Simulation summary

At the PET-OMat-S (machine-learned potential) level, neutral Al on the In site (site 2 of 2) in YAl2In2N5 (No. 160) (40-atom cell, from the pure elements) shows a defect formation energy of -2.27 eV.
At the r2SCAN level, L10 NiPt (No. 123) shows a magnetization M of 0.62 μB/atom. Measurements on Ni0.5Pt0.5 (alloy, Fm-3m) find a saturation moment per atom of 0.22 μB (average moment per atom).
At the PW91 level, Sc3BIn (No. 166) shows a V/N of 20.5 A^3/atom. Experiment gives Sc3BIn (Pm-3m) a volume of 18.96 Å³/atom (diffraction).
According to PBE+D3(BJ), the neutral Hf self-interstitial in HfZrSnS6 (No. 156) (36-atom cell) has a computed E_gap (HOMO-LUMO) of 0.000 eV.
At the r2SCAN level, a Li dopant on a Mg site (site 4 of 5) in Mg5ZnO6 (No. 38) (5% Li) shows a lattice parameter a of 4.188 Å, a cell parameter along the b axis of 3.484 Å, a unit-cell edge length c of 18.07 Å, an average of the 5 shortest interatomic distances from the doping site of 2.095 Å and a volumetric strain based on volume per atom of -0.589 %.
According to LDA, the (111) facet of Sc3Al (No. 221) (10.1 Å film) has a workfunction of 3.91 eV.
According to PBE+D3(BJ), the (100) surface of In5P3As2 (I-4m2) (6.3 Å film) has a VBM depth below vacuum of 5.10 eV.
At the SevenNet-l3i5 (machine-learned potential) level, Cs2ZrPAs (Immm) (remark: doubtful: it relaxed to a cell whose proportions differ from the given one's by over 8%) shows a V/N of 44.3 A^3/atom.